According to r²SCAN, CsGa7 [R-3m] (+1% uniaxial strain along [0001]) has a volume of 23.2 Å³ per atom. Experiment gives unstrained CsGa7 (R-3m) a volume of 22.97 Å³/atom (diffraction). According to RPBE, BaSrTi2O6 [P4/mmm] (-1.2% uniaxial strain along [100]) has an energy relative to the unstrained cell of 1.573 meV/atom and a uniaxial stress, positive in tension of -3.293 GPa.